Computed values

Compound	Symmetry	Case	Theory	Remark	Result	experimental value
marcasite-type RuSb<sub>2</sub>	Pnnm	(100) surface plane, film 15.0 angstroms in thickness	revTPSS	-	theoretical band gap 0.0 eV	bulk RuSb2 (orthorhombic marcasite-type, Pnnm): band gap = 0.29 eV (single crystal, electrical resistivity)
Hf<sub>2</sub>S<sub>2</sub>TeSe	Pm	-	PBE+D3(BJ)	-	energy of mixing from HfSSe and HfSTe in the P21/m structure 4.485 meV/atom	-
Si<sub>5</sub>C<sub>2</sub>Ge<sub>3</sub>	R3m	neutral C vacancy (site 2 of 2), periodic cell with 30 atoms	rev-vdW-DF2	-	density of states within about 0.4 eV of the Fermi level 0.216 states/eV per atom	-
Sb2SeTe2	Cm	Si substituting for Sb (site 2 of 4), 12.5% Si	rev-vdW-DF2	-	lattice constant a 20.13 Å; lattice constant b 4.175 Å; lattice constant c 7.194 Å; mean distance from the doped site to its 6 nearest neighbours 2.869 Å; change in volume per atom -2.621 %	-
CaF2-type NiSi<sub>2</sub>	-	-	MACE-MPA-0 (machine-learned potential)	-	volume 13 Å³ per atom	volume = 13.17 Å³/atom (diffraction)
anti-CdCl2-type Cs<sub>2</sub>O	-	(11-20) surface plane, film 6.2 angstroms in thickness	TPSS	-	ionization potential 2.2 eV	-
TaVN2	Imm2	-	MACE-MPA-0 (machine-learned potential)	-	bulk modulus 315 GPa	-
GaCuS<sub>2</sub>	P3m1	(11-20) surface plane, film 5.7 angstroms in thickness	DFT-PBE	-	mean distance to the nearest neighbour 2.248 Å; distance between the film's outermost nuclei 4.387 Å; shortest distance between two atoms 2.175 Å	-
GeSi<sub>2</sub>N<sub>4</sub>	I-42d	Al atom occupying a Ge lattice site, on 1 of 4 sublattice sites	DFT-PBE	-	net spin moment of the cell 1 μB; largest spin moment on one atom 0.059 μB	-
TaNbO5	P21/m	(010) surface, 3.9 Å film	DFT-PBE	-	electron affinity 4.0 eV	-
Cu3Au-type Au<sub>3</sub>Pd	-	-	DFT-PBE	doubtful: it includes the strain energy of another functional's geometry	energy of formation 0.0 eV per atom	Au3Pd (alloy, Fm-3m): formation enthalpy = -32 kJ/mol (298 K, direct reaction calorimetry)
SnSi<sub>2</sub>CGe<sub>2</sub>	Imm2	(100) surface plane, film 3.8 angstroms in thickness	DFT-PBEsol	-	ionization potential 5.0 eV	-
anatase-type ZrO<sub>2</sub>	I4<sub>1</sub>/amd	Nb atom occupying a Zr lattice site, on 1 of 10 sublattice sites	DFT-PBE	doubtful: it includes the strain energy of another functional's geometry	substitution energy 3.7 eV	-
cubic diamond (C)	-	(111) surface plane, H-capped slab of thickness 14.4 Å	DFT-PBE	-	ionization potential 3.5 eV	-
β-PbO	Pbcm	sheet, 2 layers	r²SCAN+rVV10	-	theoretical band gap 2.8 eV	bulk PbO (Pbcm): band gap = 2.7 eV (at an unstated temperature)
TiZrPb<sub>2</sub>O<sub>6</sub>	P4mm	Sb atom occupying a Ti lattice site, on 1 of 4 sublattice sites	DFT (LDA)	-	theoretical widest gap near the Fermi level 2.328 eV; theoretical gap between filled and empty levels 0.000 eV	-